First-principles data

AM05 run on HfPt3B [Pm-3m, cubic], cell parameters taken from HfRh3B finished: DOS near EF (about ±0.2 eV) = 0.725 states/eV per atom
HSEsol run on 2H delafossite copper(I) aluminate, under biaxial strain of +1.6% in the (10-10) plane, other dimensions fixed finished: calculated minimum direct band gap = 3.887 eV, energy difference ΔE with respect to the unstrained lattice = 8.477 meV atom⁻¹, mean biaxial stress (tension positive) = 8.368 GPa
r2SCAN run on CaTe2 [I4/mcm, tetragonal] finished: V/N = 31.7 Å³/atom
r2SCAN run on Ru2Pt3 [R-3m], +0.8% biaxial strain in the (0001) plane (remark: without LO-TO splitting) finished: highest-frequency Γ mode without LO–TO splitting = 266 cm^-1
ωB97X run on zinc-blende GaAs [F-43m], -1% biaxial strain in the (110) plane finished: calculated band gap Eg = 5.58 eV [experimental value: unstrained GaAs (F-43m): band gap 1.42 eV (300 K, bulk)]
vdW-DF2 run on In4GaAs5 [Imm2], -3% uniaxial strain along [100] (remark: without LO-TO splitting) finished: highest-frequency Γ mode without LO–TO splitting = 211 cm^-1 [experimental value: unstrained In0.8Ga0.2As (alloy, F-43m): highest zone-centre phonon 250 cm⁻¹ (far-infrared reflectivity)]
r2SCAN run on Mg2CuSn [P4/mmm], on the lattice of Mg2AuSn (remark: doubtful) finished: resistivity ρ at 300 K = 10.6 μΩ-cm
vdW-DF run on Cs2Li2SeTe [P4mm, tetragonal] (remark: without LO-TO splitting) finished: highest-frequency Γ mode without LO–TO splitting = 335 cm^-1
PBEsol run on La2SrIn [P4/mmm, tetragonal] finished: lowest optical phonon frequency at Γ (imaginary shown as negative) = 66.50 cm^-1
r2SCAN run on ScPtPdIn [F-43m, cubic] finished: crystal density = 10.98 g/cm^3, mean NN distance = 2.830 Å, unit-cell parameter a = 6.535 Å, Pt-site bond length averaged over the 12 nearest neighbours = 2.976 Å
PBEsol run on InAl3P3Sb [P3m1, trigonal] (remark: without LO-TO splitting) finished: highest-frequency Γ mode without LO–TO splitting = 441 cm^-1
PET-OMAD-S (machine-learned potential) run on Ca2AgAl7 [P4mm, tetragonal] finished: V/N = 20.4 Å³/atom
LDA run on RbAg3Mg4Sb4 [I4mm, tetragonal] finished: DOS near EF (about ±0.4 eV) = 0.232 states/eV per atom
PBEsol run on CsCu [Pm-3m, cubic] finished: V/N = 35.9 Å³/atom
HSE06 run on Ge5Si [Imm2] finished: calculated band gap Eg = 0.96 eV
MACE-MPA-0 (machine-learned potential) run on Ba2BiTaO6 [R-3, rhombohedral] finished: ΔHf = -2.70 eV atom⁻¹